Computed values

Calculations on NbRhCo2 in P4/mmm with SevenNet-l3i5 (machine-learned potential) yield an elastic constant C44 of 79.55 GPa, a Poisson's ratio (Hill average) of 0.378, a longitudinal speed of sound in a polycrystal of 5.323 km/s, a transverse speed of sound in a polycrystal of 2.361 km/s and an elastic Debye temperature of 336.1 K. With PET-OMat-S (machine-learned potential), we obtain for In3GaSeS3 in Pm (-2% biaxial strain in the (001) plane) a lowest optical phonon at the zone centre (negative if imaginary) of 45.21 cm⁻¹. With DFT-HSE06, we obtain for Al<sub>2</sub>Ga<sub>3</sub>N<sub>3</sub>O<sub>3</sub> in Pmm2 a formation energy of -1.51 eV per atom. Calculations on ordered GaAs<sub>0.5</sub>Sb<sub>0.5</sub> in P3m1 (at 2 GPa) with PET-OMAD-S (machine-learned potential) (remark: without LO-TO splitting) yield a highest zone-center phonon of 256 cm⁻¹. With MEAM (force field), we obtain for Co7Al in Fm-3m (+0.75% uniaxial strain along [001]) (remark: without LO-TO splitting) a highest zone-center phonon of 312 cm⁻¹. With r²SCAN0, we obtain for LiLaNCl in R3m a computed smallest direct gap of 4.358 eV. With r²SCAN+D3(BJ)-ATM, we obtain for MgZn5S3Se3 in P3m1 a hole mass (harmonic mean over directions) of 0.405 m_e. Calculations on GaAlS<sub>2</sub>Se in Cm (+0.5% biaxial strain in the (100) plane) with DFT-r2SCAN yield a volume of 23.3 Å³ per atom. Calculations on Cs2AlCl5 (cesium aluminum chloride) in I4mm with DFT-HSE06 (remark: doubtful: it includes the strain energy of another functional's geometry) yield a formation energy of -1.96 eV per atom. With DFT-PBEsol, we obtain for In<sub>2</sub>AuSn<sub>2</sub> in P3m1 a resistivity times mean free path, ρλ (along c) of 10.81 10⁻¹⁶ Ω m². Calculations on RhCu2Ga in P4/mmm (+2% uniaxial strain along [110]) with DFT-r2SCAN yield a mean transverse strain of -0.571 %. Calculations on CrS in P63/mmc (on the lattice of CrSe) with DFT (LDA) yield a density of states within about 0.2 eV of the Fermi level of 0.877 states/eV per atom, a mean Fermi velocity of 3.139 10⁵ m/s, a spin polarisation near the Fermi level of 17.72 % and a largest spin moment on one atom of 2.653 μB. In the lab, unstrained CrS (monoclinic, C2/c) shows an ordered moment of 3.4 μB (for Cr, neutron diffraction). With DFT-PBEsol, we obtain for AgAlCl3Br in P1 (on the lattice of AgGaCl3Br) a computed smallest direct gap of 3.567 eV. With GFN1-xTB (tight binding), we obtain for 3R-moly disulfide in R3m (+1.5% uniaxial strain along [11-20]) (remark: doubtful: it relaxed to a cell whose proportions differ from the given one's by over 8%) a volume of 18.0 Å³ per atom. Measurements on unstrained MoS2 (R3m) find a volume of 17.68 Å³/atom (diffraction). With MACE-MPA-0 (machine-learned potential), we obtain for La<sub>3</sub>NiAg<sub>2</sub> in P4/mmm a formation energy of -0.26 eV per atom. Calculations on LaScNi2 in Amm2 with DFT-r2SCAN yield a computed band gap of 0.00 eV. With DFT-r2SCAN, we obtain for CaPtSi2 in P63/mmc (on the lattice of CaNiSi2) a density of states within about 0.2 eV of the Fermi level of 0.347 states/eV per atom. With TM, we obtain for scheelite-type YVO4 in I41/a an energy relative to the I41/amd structure of 3.63 meV/atom. Calculations on Tl2Ga2Se3Te in R3m (+2.4% biaxial strain in the (0001) plane) with HSE06+D3(BJ) yield a computed smallest direct gap of 0.349 eV, an energy relative to the unstrained cell of 8.366 meV/atom and a mean in-plane stress, positive in tension of 1.929 GPa. Calculations on rhombohedral KNbO3 in R3m (+2.4% biaxial strain in the (11-20) plane) with DD-PBE0 yield a computed band gap of 4.06 eV. With DFT-r2SCAN, we obtain for BeHg3TeS3 in R3m (-1.6% uniaxial strain along [1-100]) a computed smallest direct gap of 0.767 eV. With PET-OMat-S (machine-learned potential), we obtain for Ba<sub>2</sub>Ag<sub>3</sub>Ga in Pmm2 a volume of 30.2 Å³ per atom. With AM05, we obtain for Tl<sub>2</sub>Ag<sub>2</sub>SeTe in P-6m2 (remark: doubtful: the k-points may have missed a band edge, or a crossing of bands) a computed smallest direct gap of 0.360 eV. With DFT-HSE06, we obtain for CsNa2SbSeS3 in Cm a computed smallest direct gap of 3.239 eV. With PET-OMAD-S (machine-learned potential), we obtain for CaCu<sub>2</sub>O<sub>4</sub> in Pmna a bulk modulus of 81 GPa. With DFT (LDA), we obtain for HfZr<sub>2</sub>Zn<sub>3</sub> in P4/mmm a volume of 17.0 Å³ per atom. Calculations on YAlSi<sub>2</sub>O<sub>7</sub> in C2 with MACE-MPA-0 (machine-learned potential) yield a formation energy of -3.19 eV per atom. Calculations on CdI2-type VI2 in P-3m1 (+3% uniaxial strain along [1-100]) with r²SCAN+rVV10 yield a magnetic moment of 1.00 μB per atom. Calculations on Sc<sub>2</sub>NbAlC in P4/mmm with MACE-MPA-0 (machine-learned potential) yield an elastic constant C44 of 86.69 GPa, a Poisson's ratio (Hill average) of 0.205, a longitudinal speed of sound in a polycrystal of 6.955 km/s, a transverse speed of sound in a polycrystal of 4.234 km/s and an elastic Debye temperature of 539.3 K. Calculations on hafnium(IV) silicate in I4<sub>1</sub>/amd with DFT-PBEsol yield a shear modulus (Hill average) of 111.0 GPa, a Young's modulus (Hill average) of 287.7 GPa, an elastic constant C11 of 441.2 GPa, an elastic constant C12 of 73.37 GPa, an elastic constant C13 of 152.9 GPa and an elastic constant C33 of 491.8 GPa. When it is measured, the Young's modulus is 297 GPa (powder, nanoindentation). With DFT-HSE06, we obtain for Sr<sub>2</sub>AgMg in Amm2 (remark: without LO-TO splitting) a highest zone-center phonon of 195 cm⁻¹. Calculations on CsLiMgS2 in I-4m2 with LAK yield a volume of 25.1 Å³ per atom.